DFT results

Q: What does optB88-vdW give for pyrite-type Ir3Te8 (#148)?
A: The volume is 26.2 Å³ per atom.

Q: What does PBEsol give for Sr6SiGeO2 (#44) (under 2 GPa pressure)?
A: The volume is 24.0 Å³ per atom.

Task: estimate the r2SCAN result for Li2CdSnS4 (#121) (biaxial ε∥ = -1.5%, (001) plane).
Answer: volume 22.4 Å³ per atom
As measured, unstrained Li2CdSnS4 (Pmn21) has a volume of 22.48 Å³/atom (296 K, diffraction).

Q: What does r2SCAN give for Sc2SbTe (R-3m)?
A: The volume is 25.6 Å³ per atom.

Task: estimate the r2SCAN+rVV10 result for TaV2Ru3Co3Pt3 (#2).
Answer: volume 13.1 Å³ per atom

Task: estimate the PBEsol result for BGe2P (I-42d).
Answer: volume 16.6 Å³ per atom

Task: estimate the r2SCAN result for half-Heusler TiPtGe (F-43m).
Answer: volume 17.6 Å³ per atom

Task: estimate the MS-PBEl result for SrAgP (P-6m2).
Answer: volume 24.1 Å³ per atom
Experimentally, SrAgP (P63/mmc) has a volume of 23.09 Å³/atom (diffraction).

Task: estimate the PBEsol result for zinc-blende InSb (F-43m).
Answer: volume 34.6 Å³ per atom
In experiments on it, the volume is 33.98 Å³/atom (diffraction).

Task: estimate the rev-vdW-DF2 result for ScTiP2 (#123).
Answer: volume 16.8 Å³ per atom

Q: What does r2SCAN give for LuMn2Sb2 (#164)?
A: The volume is 24.0 Å³ per atom.

Q: What does PET-OMat-S (machine-learned potential) give for Co2NiIn2 (#160)?
A: The volume is 14.9 Å³ per atom.